spinel CdIn2O4 (Fd-3m): theory against experiment

Volume. Calculations give 14.2 Å³/atom with revPBE+D3, 13.86 Å³/atom with HSE06 hybrid DFT, 13.85 Å³/atom with PBE0, 14.51 Å³/atom with DFT (PBE), 14.75 Å³/atom with revPBE, 13.81 Å³/atom with r²SCAN+D4, 13.86 Å³/atom with DFT (PBEsol), 14.07 Å³/atom with revTPSS, 13.82 Å³/atom with SCAN, 14.48 Å³/atom with SevenNet-l3i5 (machine-learned potential), 14.07 Å³/atom with vdW-DF3-opt2, 13.67 Å³/atom with DFT-LDA, 14.13 Å³/atom with vdW-DF-C09 and 14.52 Å³/atom with PET-OMat-S (machine-learned potential). Experiment gives 13.75 Å³/atom (diffraction).

Density. Calculations give 6.93 g/cm³ with r2SCAN meta-GGA, 6.93 g/cm³ with r²SCAN+U, 6.95 g/cm³ with HSE06 hybrid DFT, 6.908 g/cm³ with DFT (PBEsol), 6.99 g/cm³ with r²SCAN+rVV10 and 6.638 g/cm³ with DFT (PBE). Experiment gives 6.92 g/cm³ (spinel, powder).

Lattice constant a. Calculations give 9.19 Å with HSE06 hybrid DFT, 9.19 Å with PBE0, 9.479 Å with vdW-DF2, 9.318 Å with DFT (PBE), 9.357 Å with BEEF-vdW, 9.264 Å with revPBE+D3, 9.409 Å with RPBE, 9.196 Å with MS2, 9.178 Å with r²SCAN+D4, 9.131 Å with r²SCAN0, 9.123 Å with HSE06+D3, 9.201 Å with r2SCAN meta-GGA, 9.191 Å with DFT (PBEsol) and 9.092 Å with DFT-LDA. Measurements give 9.167 Å (spinel).